Simulation summary

Task: estimate the r²SCAN result for orthorhombic MgSiN2 (Pna21).
Answer: calculated electronic band gap 4.60 eV
In the lab, it shows a band gap of 5.6 eV (wurtzite-type superstructure, orthorhombic, powder, X-ray absorption and emission spectroscopy).

Q: What does GLLB-SC give for an ultrathin sheet of Ge2SSe (P21/m, no. 11) (number of layers: 1)?
A: The calculated electronic band gap is 2.34 eV.
As measured, bulk Ge2SSe (alloy, Pnma) has a band gap of 1.38 eV (polarised absorption and photoreflectance).

Q: What does TPSS give for a Sb4Se3Te3(010) slab (C2/m, no. 12) (t_film = 8.3 Å)?
A: The calculated electronic band gap is 1.13 eV.
As measured, bulk Sb2Se1.5Te1.5 (alloy) has an optical gap of 0.09 eV (optical properties).

Q: What does GLLB-SC give for the (10-10) surface of MgZnSe2 (P63mc) (7.2 Å film)?
A: The calculated electronic band gap is 3.60 eV.

Q: What does revPBE give for a Na2MnCl4(010) slab (Pbam, no. 55) (t_film = 5.9 Å)?
A: The calculated electronic band gap is 2.14 eV.

Task: estimate the GGA-PBE result for WRuO4 (P-421m, no. 113) (remark: doubtful: the gap is so narrow that the bands may be crossed or inverted).
Answer: calculated electronic band gap 0.07 eV

Task: estimate the DFT-LDA result for a NiCuAl3(11-20) slab (P3m1, no. 156) (t_film = 4.1 Å).
Answer: calculated electronic band gap 0.00 eV

Q: What does rSCAN give for an ultrathin sheet of TiPtSe2Te2?
A: The calculated electronic band gap is 0.38 eV.

Task: estimate the GGA-PBE result for an AuTl2(101) slab (I4/mcm, no. 140) (t_film = 4.5 Å).
Answer: calculated electronic band gap 0.00 eV
In the lab, bulk AuTl2 (CuAl2 type (C16), metastable, I4/mcm) shows a band gap of 0 eV (a metal, no gap).

Task: estimate the HSEsol result for InN (F-43m).
Answer: calculated electronic band gap 0.44 eV
Experimentally, InN (F-43m) has a band gap of 0.61 eV (zincblende, direct).

Q: What does r²SCAN give for a (010) film of FeNiB (about 8 Å thick ({100} on the underlying tetragonal axes), with Co for the outermost Fe)?
A: The calculated electronic band gap is 0.00 eV.

Task: estimate the r²SCAN result for the (11-20) surface of TiAl (P-6m2) (10.0 Å film).
Answer: calculated electronic band gap 0.00 eV
In experiments on bulk TiAl (P4/mmm), the band gap is 0 eV (metallic, no gap).

Q: What does HSE06@PBE give for a sheet of InGaSe2 (P63mc) (3 layers)?
A: The calculated electronic band gap is 1.38 eV.

Task: estimate the r²SCAN result for SnGe3Si8 (Cm, no. 8).
Answer: calculated electronic band gap 0.35 eV

Task: estimate the DFT-LDA result for a FeCoNi(100) slab (Imm2, no. 44) (t_film = 4.8 Å).
Answer: calculated electronic band gap 0.00 eV

Q: What does SCAN give for BC8 Si?
A: The calculated electronic band gap is 0.00 eV.
In the lab, Si (Ia-3) shows a band gap of 0.03 eV (far-infrared transmission).

Q: What does HSE give for K3AgCr2O8 (P-3m1, no. 164)?
A: The calculated electronic band gap is 3.60 eV.

Task: estimate the GGA-PBEsol result for a B2 PdIn(110) slab (t_film = 6.9 Å).
Answer: calculated electronic band gap 0.00 eV
In experiments on bulk PdIn (B2, Pm-3m), the band gap is 0 eV (a metal, no gap).

Q: What does DFT-LDA give for an ultrathin sheet of BiTeCl (P63mc, no. 186) (number of layers: 1)?
A: The calculated electronic band gap is 1.72 eV.
In the lab, BiTeCl (P63mc) shows a band gap of 0.77 eV (an absorption edge that doping may raise slightly, at 5 K, by infrared transmission, on thin flakes).

Q: What does HSE06@PBE give for Al3As2Sb (P3m1)?
A: The calculated electronic band gap is 1.34 eV.

Q: What does PBE0@PBE give for Al5PAs4 (Imm2, no. 44)?
A: The calculated electronic band gap is 2.70 eV.

Task: estimate the HSE06@PBE result for SnSiO4 (Cmmm).
Answer: calculated electronic band gap 4.04 eV

Task: estimate the HSE06@PBE result for YLuSiGeO7 (P1).
Answer: calculated electronic band gap 6.28 eV

Q: What does DFT-LDA give for an ultrathin sheet of BiSb3Se3Te3 (Cm, no. 8) (number of layers: 1)?
A: The calculated electronic band gap is 0.51 eV.